alpha-zirconium was studied in PBE, where its average volume per atom equals 23.4 Å³/atom. As measured, it has a volume of 23.28 Å³/atom (diffraction). Within PBEsol, Bi2MnFeO6 (space group R3) (+2% biaxial strain in the (0001) plane) is found to have an average volume per atom of 11.8 Å³/atom.